Experimentally, CsSnIBr2 (alloy, Pm-3m) has a band gap of 1.65 eV (optical absorption onset).
Q: What does hybrid DFT (HSE06) give for CsSnIBr2 [Pmc21]?
A: The theoretical direct band gap is 0.93 eV.

Task: estimate the PBEsol, harmonic result for ScAuSi [No. 216] (element: Au).
Answer: single-axis r.m.s. vibration amplitude of gold at 298 K calculated with the PBEsol functional 0.080 angstrom

In experiments on Pd3Pb2Te2 (Pmmn), the density is 9.9 g/cm³ (pašavaite, orthorhombic).
Task: estimate the r2SCAN+rVV10 result for Pd3Pb2Te2 [Pmmn].
Answer: crystallographic density Dx 9.93 g cm⁻³, energy relative to competing phases 7 meV/atom, cohesive energy (E_coh) 3.91 eV/atom and Fermi-level density of states 0.23 per eV per atom

Q: What does r2SCAN+rVV10 give for CsI(IO3) [No. 2]?
A: The heat of formation is -0.85 eV/atom.

Q: What does HSE06 with spin-orbit coupling give for AgSb2Se3Cl [P21/m]?
A: The theoretical band gap is 0.75 eV.

Q: What does DFT-PBEsol give for NaOH·H2O [No. 9]?
A: The theoretical band gap is 4.12 eV.

Q: What does DFT (r2SCAN) give for AlSiCN [No. 156]?
A: The crystallographic density Dx is 3.24 g cm⁻³ and the cohesive energy (E_coh) is 6.10 eV/atom.

Task: estimate the r2SCAN+rVV10 result for PbPd(CN)4 [No. 13] (remark: without LO-TO splitting).
Answer: ω_max(Γ) 2226 1/cm

Q: What does perturbation theory (r2SCAN) give for AcAl2H [No. 156] (temperature: 300, bands: hse06, carriers: holes, doping: 19)?
A: The AMSET input high-frequency relative permittivity is 36.4.

Task: estimate the r2SCAN+rVV10 result for MoO3·H2O [No. 40].
Answer: theoretical direct band gap 1.73 eV

Measurements on SnO2 (cassiterite, P42/mnm) find a density of 6.99 g/cm³ (pure material). Measurements on SnO2 (tetragonal, P42/mnm) find a cohesive energy of 4.77 eV per atom (atomization enthalpy at 298 K, thermochemical cycle).
Q: What does r2SCAN+rVV10 give for anatase-type SnO2 [I41/amd]?
A: The crystallographic density Dx is 6.18 g cm⁻³, the energy relative to competing phases is 103 meV/atom and the cohesive energy (E_coh) is 4.90 eV/atom.

Q: What does r2SCAN+rVV10 give for K2Na2Se3S3 [No. 1] (remark: without LO-TO splitting)?
A: The ω_max(Γ) is 357 1/cm.

Task: estimate the DFT (r2SCAN) result for ScVNi2P2 [P21/m].
Answer: crystallographic density Dx 5.95 g cm⁻³, cohesive energy (E_coh) 5.15 eV/atom and Fermi-level density of states 0.395 per eV per atom

Task: estimate the r2SCAN+rVV10 result for CuTe2I [P21/c].
Answer: crystallographic density Dx 5.62 g cm⁻³, energy relative to competing phases 37 meV/atom and cohesive energy (E_coh) 2.75 eV/atom

Task: estimate the hybrid DFT (HSE06) result for CsLiTe [No. 129].
Answer: atomic volume 35.4 Å³/atom

Q: What does r2SCAN with spin-orbit coupling give for TlSbTe2 [No. 166]?
A: The r²SCAN bandgap Eg with SOC is 0.05 eV.

Measurements on YCu2In (Fm-3m) find a volume of 17.98 Å³/atom (diffraction).
Task: estimate the DFT (r2SCAN) result for Heusler YCu2In [No. 225].
Answer: atomic volume 17.9 Å³/atom

Q: What does DFT (r2SCAN) give for Mg2ScSbO6 [No. 146]?
A: The net magnetization is 0.00 μ_B/atom.

Q: What does r2SCAN+rVV10 give for Nd5Sb3 [No. 193]?
A: The ωp (maximum over directions) is 3.75 eV and the difference between the maximum and minimum plasma frequencies is 1.62 eV.

Task: estimate the r2SCAN+D4 result for NbO2I [No. 62].
Answer: ε(0) 13.5

Measurements on AgBiO3 (R-3) find a volume of 14.81 Å³/atom (diffraction).
Q: What does DFT (r2SCAN) give for ilmenite AgBiO3?
A: The atomic volume is 14.7 Å³/atom.

Q: What does r2SCAN+rVV10 give for CsPb2ClF4 [No. 166]?
A: The net magnetization is 0.00 μ_B/atom.

Q: What does DFT (r2SCAN) give for Na4In2F [No. 65]?
A: The atomic volume is 23.2 Å³/atom.

Q: What does DFT (r2SCAN) give for LiPd [No. 166]?
A: The ρ(300 K) for 8 nm × 8 nm wire from r2SCAN is 7.8 micro-ohm cm.

Task: estimate the DFT (r2SCAN) result for Ti4Rh3 [No. 148].
Answer: transport spin polarization (negative if minority spins dominate) 0.0 %, smallest principal plasma frequency 2.57 eV, ωp (maximum over directions) 3.34 eV, ρλ figure of merit 15.4 10⁻¹⁶ Ω m², best-axis resistivity scaling figure of merit ρ0 × λ 11.8 10⁻¹⁶ Ω m² and highest ρλ among the transport axes 18.2 10⁻¹⁶ Ω m²

Task: estimate the r2SCAN, of the electrons alone, at long wavelengths result for NaLiBi2Te4 [No. 166].
Answer: refraction index 3.582 and refractive index anisotropy (Δn) 0.957

Q: What does DFT (r2SCAN) give for CeFeSi2 [P21/m]?
A: The heat of formation is -0.59 eV/atom.

Q: What does r2SCAN+rVV10 give for delafossite AgTaN2 [No. 166]?
A: The heat of formation is -0.66 eV/atom.

Q: What does r2SCAN+rVV10 give for Tl2Se3(PF6)2 [No. 1]?
A: The net magnetization is 0.00 μ_B/atom.

Task: estimate the r2SCAN+U result for Ni3MnO4 [I4/mmm].
Answer: heat of formation -1.40 eV/atom

Task: estimate the DFT (r2SCAN) result for V14OsSb [No. 12] (remark: the magnetic order is undecided).
Answer: maximum on-site magnetic moment 0.40 Bohr magnetons, magnetization 0.10 T and unsigned degree of spin polarisation at EF 6 %

Q: What does DFT-PBE give for InIrSe [No. 31]?
A: The atomic volume is 20.4 Å³/atom.